{"compound": "FePdCu2", "space_group": "No. 119", "method": "DFT (PBEsol)", "wavenumber of the lowest-lying optical phonon at the Brillouin zone centre (negative if imaginary) [cm^-1]": 158.1}
{"compound": "RbLiCuAs", "space_group": "No. 11", "system": "(001) biaxial strain, ε = +2%", "method": "HSE06 hybrid DFT", "calculated energy band gap [eV]": 1.24}
{"compound": "PtCu3Al3", "space_group": "No. 160", "method": "r2SCAN meta-GGA", "average DOS within approximately ±0.2 eV of the Fermi level [states/eV per atom]": 0.319}
{"compound": "LaY5Sb6", "space_group": "No. 12", "method": "HSE06 hybrid DFT", "calculated energy band gap [eV]": 0.00}
{"compound": "Ca2AlCrF10", "space_group": "P-1", "system": "at 3 GPa", "method": "r2SCAN meta-GGA", "net magnetization [μB per atom]": 0.21}
{"compound": "NpAsSe", "space_group": "No. 129", "method": "HSE06 hybrid DFT", "net magnetization [μB per atom]": 1.29}
{"compound": "Y2CuZn4Ga3", "space_group": "P-4m2", "system": "+1% biaxial strain in the (100) plane", "method": "r²SCAN+SOC", "volume [Å^3/atom]": 17.8}
{"compound": "InGa5P2As4", "space_group": "No. 6", "system": "(001) biaxial strain, ε = -1.2%", "method": "HSE06 hybrid DFT", "calculated minimum direct energy gap [eV]": 1.383, "mh* (harmonic average over directions) [mₑ]": 0.182, "strain energy [meV/atom]": 3.559, "average in-plane stress (σxx + σyy)/2 (tensile > 0) [GPa]": -2.113}
{"compound": "omega-Ti", "system": "+1% strain along the [0001] axis, no transverse cell relaxation", "method": "rMS-RPBEl", "remark": "doubtful: the average over energy may be far from the value at the Fermi level itself, and can even change the other way", "average DOS within approximately ±0.2 eV of the Fermi level [states/eV per atom]": 0.880}
{"compound": "Ag3InGa2Se6", "space_group": "I-4", "method": "PET-MAD-S 1.6 (machine-learned potential)", "volume [Å^3/atom]": 25.9}
{"compound": "HfTi2C", "space_group": "Cmmm", "method": "PET-OMat-S (machine-learned potential)", "wavenumber of the lowest-lying optical phonon at the Brillouin zone centre (negative if imaginary) [cm^-1]": 135.9}
{"compound": "CuPN2", "space_group": "No. 122", "system": "(001) biaxial strain, ε = +1.2%", "method": "HSE06 hybrid DFT", "calculated energy band gap [eV]": 3.37}
{"compound": "SrCaTi2O6", "space_group": "No. 121", "system": "constrained to the SrCaHf2O6 lattice", "method": "r²SCAN+rVV10", "remark": "doubtful", "mh* (harmonic average over directions) [mₑ]": 1.760}
{"compound": "BaIrPtO6", "space_group": "No. 149", "system": "(0001) biaxial strain, ε = +0.5%", "method": "DFT (PBEsol)", "remark": "doubtful", "strain energy [meV/atom]": 0.492, "average in-plane stress (σxx + σyy)/2 (tensile > 0) [GPa]": 1.177}
{"compound": "Ba2CdO3", "space_group": "No. 139", "system": "constrained to the Sr2CdO3 lattice", "method": "r2SCAN meta-GGA", "remark": "doubtful", "me* [mₑ]": 0.60}
{"compound": "Sc2Co3Fe", "space_group": "No. 194", "method": "r2SCAN meta-GGA", "remark": "doubtful", "volume [Å^3/atom]": 14.0}
{"compound": "Mn4Ni5", "space_group": "I4/mmm", "system": "+3% biaxial strain in the (001) plane", "method": "r2SCAN meta-GGA", "remark": "not the ground state", "average DOS within approximately ±0.2 eV of the Fermi level [states/eV per atom]": 0.620, "spin polarization near the Fermi level [%]": -47.48, "maximum atom-resolved spin moment [Bohr magnetons]": 3.772}
{"compound": "K2Sb2SSe3", "space_group": "No. 1", "method": "SevenNet-l3i5 (machine-learned potential)", "compression modulus [GPa]": 11}
{"compound": "Sr2FeTaO6", "space_group": "No. 123", "system": "(001) in-plane biaxial strain of +3%, no out-of-plane cell relaxation", "lab value": "Sr2FeTaO6 (alloy, Pnma): band gap 2.08 eV (nanostructure, diffuse reflectance)", "method": "LAK", "remark": "doubtful: so small a gap may close between the k-points", "calculated energy band gap [eV]": 0.03}
{"compound": "Ti2Ta5", "space_group": "No. 166", "method": "EAM (force field)", "remark": "without LO-TO splitting", "highest optical phonon frequency at Γ [cm^-1]": 249}
{"compound": "CeRu2As2", "space_group": "I4/mmm", "system": "+1% biaxial strain in the (001) plane", "method": "PBEsol+SOC", "average DOS within approximately ±0.2 eV of the Fermi level [states/eV per atom]": 1.347, "maximum atom-resolved spin moment [Bohr magnetons]": 0.460, "max. abs. orbital moment on a single atom [Bohr magnetons]": 0.383}
{"compound": "Co2PdGeSi2", "space_group": "P4/mmm", "system": "at 6 GPa", "method": "DFT (PBEsol)", "net magnetization [μB per atom]": 0.16}
{"compound": "ReFeGe", "space_group": "No. 194", "system": "constrained to the MnFeGe lattice", "method": "DFT (PBEsol)", "net magnetization [μB per atom]": 0.00}
{"compound": "Ta2W3Ti2", "space_group": "No. 166", "method": "PBEsol+DMFT", "largest screened d-shell local moment in the paramagnetic phase [Bohr magnetons]": 0.162, "max. d-shell μ_inst [Bohr magnetons]": 1.610, "quasiparticle mass renormalization": 1.060}
{"compound": "Li6UO6", "space_group": "No. 166", "system": "(0001) biaxial strain, ε = +1%", "method": "r2SCAN meta-GGA", "remark": "without LO-TO splitting", "highest optical phonon frequency at Γ [cm^-1]": 713}
{"compound": "C4Br6", "space_group": "No. 12", "method": "DD-PBE0", "calculated minimum direct energy gap [eV]": 6.098}
{"compound": "ZrTiIr", "space_group": "Imma", "system": "-1% biaxial strain in the (001) plane", "method": "PET-MAD-S 1.6 (machine-learned potential)", "strain energy [meV/atom]": 1.948, "average in-plane stress (σxx + σyy)/2 (tensile > 0) [GPa]": -1.710}
{"compound": "ordered Mg0.25Hg0.75Se", "space_group": "No. 7", "system": "+2% [001] uniaxial strain", "method": "DFT (PBEsol)", "volume [Å^3/atom]": 28.4}
{"compound": "Bi2InS4I", "space_group": "No. 12", "method": "HSE06 hybrid DFT", "me* [mₑ]": 0.36}
{"compound": "Ta5Ni", "space_group": "P4/mmm", "method": "DFT (PBEsol)", "calculated energy band gap [eV]": 0.00}
{"compound": "Bi2TeO6", "space_group": "No. 64", "system": "+2% [010] uniaxial strain", "method": "DFT (PBEsol)", "strain energy [meV/atom]": 1.574, "σ (uniaxial, tension positive) [GPa]": 2.189}
{"compound": "C3H20N4Se10", "space_group": "Fmm2", "method": "r²SCAN+D3(BJ)", "me* [mₑ]": 1.00}